DFT results

Cd5ZnSe6 [#146], V_Cd[0] (site 3 of 3), vs. pure elements, 24 atoms/cell / AM05 (remark: doubtful: it includes the strain energy of another functional's geometry) / defect formation enthalpy ΔHf: 3.52 eV
AuCuIn2 [#164], (10-10)-oriented surface, 3.6 Å thick film / AM05 (remark: doubtful) / electronic DOS in a window of about ±0.2 eV centered on the Fermi energy: 0.603 states/eV per atom
Cd3SeTe2 [Imm2], (100) surface, 9.0 Å film / GGA-PBE (remark: doubtful: it includes the strain energy of another functional's geometry) / surface energy σ: 0.20 J/m2
SrAg2 [#74], Zr_Sr, 1 out of 8 / SevenNet-l3i5 (machine-learned potential) / substitution energy: 2.13 eV
RuIr [#166], (11-20)-oriented surface, 9.4 Å thick film / GGA-PBEsol / electronic DOS in a window of about ±0.2 eV centered on the Fermi energy: 1.203 states/eV per atom
MgGaAlO4 [#74], H_i[0], vs. pure elements, 28 atoms/cell / DFT-LDA (remark: doubtful: it includes the strain energy of another functional's geometry) / defect formation enthalpy ΔHf: 2.90 eV
orthorhombic copper germanium selenide / GGA-PBEsol (remark: doubtful: it includes the strain energy of another functional's geometry) / ΔHf: -0.22 eV per atom [measured: formation enthalpy -173.9 kJ/mol, or -0.3004 eV/atom (298 K, EMF)]
Hf2ZrTiN4 [C2/m] / GGA-PBEsol / ΔHf: -1.88 eV per atom
Ni2AlAs [#26] / GGA-PBE / ΔHf: -0.38 eV per atom
magnesium metasilicate [#12], (1 0 0)-oriented surface, 20.7 Å thick film / GGA-PBEsol / VBM depth below vacuum: 6.55 eV
Ru, (0001) film, about 9 Å thick / GGA-PBE / electronic DOS in a window of about ±0.2 eV centered on the Fermi energy: 1.269 states/eV per atom
MgPbO2 [#99] / PBE+D3(BJ) / lattice constant a: 3.998 Å / cell parameter along the c axis: 4.198 Å
Al6N5P [P3m1], neutral H interstitial, 36-atom cell, from the pure elements / r2SCAN meta-GGA (remark: doubtful: it includes the strain energy of another functional's geometry) / defect formation enthalpy ΔHf: 1.16 eV
pyrite-type ruthenium disulphide [#205], Br_S, 1 out of 16 / r²SCAN+rVV10 (remark: doubtful: the moment doesn't fit the electron count, so bands are partly filled on this k-mesh) / total magnetization of the cell: 0.531 μB / highest spin moment of any atom: 0.181 μB
CdZnGeO4 [#51] / DFT-LDA (remark: doubtful) / directional harmonic mean hole mass ⟨1/mh*⟩⁻¹: 2.678 m_0
lead difluoride [#92] / SevenNet-0 (machine-learned potential) (remark: doubtful: it relaxed to a cell whose proportions differ from the given one's by over 8%) / ΔHf: -2.32 eV per atom [measured: PbF2 (phase not stated): formation enthalpy -2.306 eV/atom (298 K)]
LiPSe2 [Cc], under +2.4% of biaxial strain in the (100) plane (on the ordered crystal's own axes) / RPBE / computed widest band gap in the vicinity of the Fermi level: 1.116 eV / computed energy of the lowest unoccupied state relative to the highest occupied state: 1.116 eV
arsenic(III) selenide [#12] / PBE+D4 / volume per atom: 22.9 Å^3/atom [measured: volume 23.13 Å³/atom (diffraction)]
InAl3N4 [#8], (0 1 0)-oriented surface, 6.4 Å thick film / HSE06@PBE / computed energy band gap: 2.95 eV
HfZr2TiO8 [#38] / r2SCAN meta-GGA / mean high-frequency relative permittivity: 5.478 / directionally averaged long-wavelength refractive index: 2.341
Pt7PdGeSi7 [#6], V_Si[0] (site 4 of 5), vs. pure elements, 32 atoms/cell / SCAN (remark: doubtful: it includes the strain energy of another functional's geometry) / defect formation enthalpy ΔHf: 1.09 eV
MoSSe [#156], V_Se[0] (site 3 of 4), vs. pure elements, 36 atoms/cell / SevenNet-l3i5+D3(BJ) (machine-learned potential) / defect formation enthalpy ΔHf: 2.27 eV
AlBN2 [P3m1], neutral N vacancy (next to 1 Al and 3 B), 36-atom cell / GGA-PBEsol (remark: doubtful: the moment doesn't fit the electron count, so bands are partly filled on this k-mesh) / total magnetization of the cell: 0.874 μB / highest spin moment of any atom: 0.094 μB
SiGe [#166], Sb_Ge, 1 out of 14 / DFT-LDA / computed widest band gap in the vicinity of the Fermi level: 0.440 eV / computed energy of the lowest unoccupied state relative to the highest occupied state: 0.000 eV [measured: Si0.5Ge0.5 (alloy, amorphous): optical gap 1.43 eV (film, hydrogenated a-Si,Ge:H, about 50 at.% Ge, magnetron sputtered, Tauc plot)]
monoclinic KO3Cl, V_Cl[0], 40-atom host supercell / HSE06+D3(BJ) / computed energy of the lowest unoccupied state relative to the highest occupied state: 3.521 eV / total magnetization of the cell: 1 μB / highest spin moment of any atom: 0.378 μB
face-centered cubic aluminum, (0 0 1)-oriented surface, 6.1 Å thick film / GGA-PBE / computed energy band gap: 0.00 eV [measured: bulk Al (Fm-3m): band gap 0 eV (a metal, no gap)]
TaSiC2 [#186], (11-20)-oriented surface, 6.4 Å thick film / GGA-PBE / surface energy σ: 1.80 J/m2
Sn2GeSe6 [C2/m] / PBE+D3(BJ) / modulus of rigidity (Hill average): 17.70 GPa / Hill Young's modulus EH: 45.18 GPa / Hill-averaged Poisson ratio: 0.276
platinum digermanide [#58], Pt_i[0], 24-site supercell, μ_Pt at the Pt-rich limit / r2SCAN meta-GGA / defect formation enthalpy ΔHf: 1.03 eV
YRu3B2 [#191], V_Y[0], vs. pure elements, 36 atoms/cell / GGA-PBEsol / defect formation enthalpy ΔHf: 4.46 eV
SrNbO3 [#12], N_O (4-fold site), 1 out of 18 / DFT-LDA / lattice constant a: 7.906 Å / unit cell dimension b: 7.929 Å / cell parameter along the c axis: 4.011 Å / average of the 2 shortest interatomic distances from the doping site: 1.953 Å / change in average atomic volume: 0.118 %
BaSrZrTiO6 [#47] / rigid-ion Morse (force field) / K0: 172 GPa